HSE06 predicts that a sheet of CaMnCl4 [P2/m] (2 layers) has a calculated energy gap of 5.08 eV. r2SCAN gives Co4PdAl5 (101) [P4/mmm, #123] (thickness t = 8.3 Å) a calculated energy gap of 0.00 eV. r2SCAN gives the (11-20) surface of SrAu6Ge [R-3m] (10.3 Å film) a calculated energy gap of 0.00 eV. r2SCAN predicts that a (100)-oriented surface of AgCuS (silver copper sulfide) [Pnma, #62] (thickness t = 7.9 Å) has a calculated energy gap of 0.29 eV. Experiment gives bulk AgCuS (room-temperature orthorhombic (beta), Cmc21) a band gap of 0.9 eV (optical diffuse reflectance). r2SCAN gives Ba4Sr3Ca2 (100) [C2/m, #12] (thickness t = 9.0 Å) a calculated energy gap of 0.00 eV. DD-RSH-CAM gives YScC3N6 [Cm] a calculated energy gap of 4.04 eV. HSE06 gives Y2RhZn6 (11-20) [P-3m1, #164] (thickness t = 11.1 Å) a calculated energy gap of 0.00 eV. HSE06 gives a (0001)-oriented film of Y4Ru2Ag (around 8 Å in thickness, indices relative to the ordered structure's axes, outermost Y exchanged for La) a calculated energy gap of 0.00 eV. r2SCAN+rVV10 predicts that Ba2FeBiO6 (110) [Fm-3m, #225] (thickness t = 8.7 Å) (remark: not the ground state) has a calculated energy gap of 0.99 eV. PBEsol predicts that ordered AlP0.5Sb0.5 (11-20) [R3m, #160] (thickness t = 8.2 Å) has a calculated energy gap of 0.78 eV. PBEsol gives the (11-20) surface of RbLiRhF6 [P312] (5.3 Å film) a calculated energy gap of 0.37 eV. v2-sregTM predicts that HfZrC (11-20) [P3m1, #156] (thickness t = 6.5 Å) has a calculated energy gap of 0.00 eV. PBEsol predicts that a (100) film of SrAl2Te4 (about 12 Å thick (on the ordered crystal's own axes), with S for the outermost Te) has a calculated energy gap of 2.06 eV. r2SCAN gives LaPdGa2Si (100) [Imm2, #44] (thickness t = 6.3 Å) a calculated energy gap of 0.00 eV. LDA gives FeIrPt6 (100) [I4/mmm, #139] (thickness t = 9.6 Å) a calculated energy gap of 0.00 eV. HSE06 predicts that ordered Rb1.5Na0.5AuBi [Pm, #6] has a calculated energy gap of 1.04 eV. HSE06 predicts that RbCdGeAs2 [P-1, #2] has a calculated energy gap of 1.35 eV. HISS predicts that ordered Mg0.2Zn0.8O (010) [Immm, #71] (thickness t = 6.4 Å) has a calculated energy gap of 3.65 eV. Experimentally, Mg0.2Zn0.8O (alloy, wurtzite, P63mc) has an optical gap of 3.75 eV (film, 300 K, nominal composition, Mg fraction 0.1725 by EDX, Tauc plot of absorption). HSE06 predicts that ordered Cu2HgSiS2Te1.5Se0.5 [P1, #1] has a calculated energy gap of 1.07 eV. HSE06 gives Sc3Pt2Ag3 (10-10) [P-62m, #189] (thickness t = 6.3 Å) a calculated energy gap of 0.00 eV. LDA predicts that a (110)-oriented film of Ca3Ga4Si2 (around 8 Å in thickness, indices relative to the ordered structure's axes, outermost Ca exchanged for Li) has a calculated energy gap of 0.00 eV. DD-RSH-CAM gives AlSiP [Cm, #8] a calculated energy gap of 1.82 eV. HSEsol gives Zr3Ti3FeSe2 [P31m, #157] a calculated energy gap of 0.00 eV. HSE06 gives Nb4CrN5 (001) [I4/m, #87] (thickness t = 4.3 Å) a calculated energy gap of 0.00 eV. B3LYP predicts that Sn4SeS3C4N4F4 [Pm, #6] has a calculated energy gap of 3.86 eV. optPBE-vdW gives Au5CuSn6 (11-20) [P-31m, #162] (thickness t = 3.7 Å) a calculated energy gap of 0.00 eV. HSE12s gives Rh8Pt (100) [I4/mmm, #139] (thickness t = 8.1 Å) a calculated energy gap of 0.00 eV. HSE06 predicts that Nb4V2C3 (10-10) [P31m, #157] (thickness t = 18.2 Å) has a calculated energy gap of 0.00 eV. r2SCAN gives the (010) surface of InGa2P2Sb [Imm2] (4.1 Å film) a calculated energy gap of 0.72 eV. r2SCAN+rVV10 gives TiBi2 (101) [I4/mcm, #140] (thickness t = 4.5 Å) a calculated energy gap of 0.00 eV. HSE06 predicts that Zr3S [I-4] has a calculated energy gap of 0.00 eV. PBEsol+U predicts that Ba2UNiO6 [Fm-3m, #225] has a calculated energy gap of 1.40 eV.